Formula; Symmetry; experiment; Theory; Remark; Result
LuLa7; P6_3/mmc; -; r2SCAN+rVV10; -; "density ρ 6.80 g/cm³; cohesive energy 4.27 eV per atom; electronic DOS g(EF) 1.36 per eV per atom"
PdBa2; R-3m; -; DFT-r2SCAN; -; E_f -0.45 eV per atom
VSbO4; Cc; VSbO4 (P42/mnm): density = 5980 kg/m³; r2SCAN+rVV10; -; "density ρ 5.36 g/cm³; cohesive energy 5.29 eV per atom"
Cd2MgP2; P-3m1; -; DFT-r2SCAN; -; "density ρ 5.02 g/cm³; decomposition energy ΔEd (compound minus competing phases) 59 meV atom⁻¹; cohesive energy 2.44 eV per atom"
AgScSe2; R-3m; -; G0W0 with spin-orbit coupling; -; computed band-gap energy 2.07 eV
SbAsO4; P21/m; -; r2SCAN+rVV10; -; "lowest zone-centre optical mode frequency 40 1/cm; max. Gamma-point phonon frequency (incl. LO/TO splitting) 944 1/cm"
chalcopyrite ZnSiP2; I-42d; smallest direct gap = 3.03 eV (80 K, thermoreflection), density = 3.39 g/cm³ (X-ray); DFT-HSE06; -; "computed minimum direct band gap 2.00 eV; density ρ 3.38 g/cm³; decomposition energy ΔEd (compound minus competing phases) -145 meV atom⁻¹"
Na3Al2O4F; R-3m; -; DFT-r2SCAN; -; magnetic moment per atom 0.00 μB per atom
Sn17In2; C2; -; DFT-r2SCAN; -; volume 36.7 Å^3/atom
ZrTaTe6; Pm; -; r2SCAN+rVV10; -; "maximum plasma frequency over all directions 6.82 eV; average in-plane plasma frequency 5.05 eV"
Fe3Mn2B4; Immm; -; PBEsol, at 300 K with vibrations; -; V(300 K) from PBEsol including phonons 8.52 Å^3/atom
ThLa2; P-3m1; -; DFT-r2SCAN; -; "density ρ 8.00 g/cm³; cohesive energy 4.59 eV per atom; electronic DOS g(EF) 1.52 per eV per atom"
Ta2PdSe6; C2/m; -; r2SCAN+rVV10; -; "density ρ 7.79 g/cm³; decomposition energy ΔEd (compound minus competing phases) -14 meV atom⁻¹; cohesive energy 4.93 eV per atom; electronic DOS g(EF) 0.14 per eV per atom"
Li7Ba2Zn; I4/mmm; -; DFT-r2SCAN; -; E_f -0.01 eV per atom
RhMo3; Pm-3n; -; DFT-PBE; -; E_f 0.00 eV per atom
ordered InSe0.5S0.5; R3m; -; DFT-r2SCAN; -; me* 0.15 m₀
ReTcZn; P-3m1; -; DFT-r2SCAN; -; "density ρ 13.44 g/cm³; decomposition energy ΔEd (compound minus competing phases) 39 meV atom⁻¹; cohesive energy 5.12 eV per atom; electronic DOS g(EF) 0.56 per eV per atom"
CuCs2Sb; Cmcm; -; DFT-HSE06; -; volume 41.2 Å^3/atom
InTeI; P2_1/c; -; optB86b-vdW; -; computed band-gap energy 1.46 eV
TiGe2O6; C2; -; DFT-r2SCAN; -; volume 15.0 Å^3/atom
Au2CaGe2; P4/nmm; -; DFT-r2SCAN; -; E_f -0.45 eV per atom
HgRb2Te2; Ibam; -; DFT-r2SCAN; without LO-TO splitting; highest-frequency Γ mode without LO–TO splitting 130 1/cm
TiHfSb; I4/mmm; -; r2SCAN+rVV10; -; E_f -0.61 eV per atom
HgCs2Se2; Pbam; optical gap = 3.0 eV (at an unstated temperature, by diffuse reflectance, on a powder); DFT-HSE06; -; computed band-gap energy 2.85 eV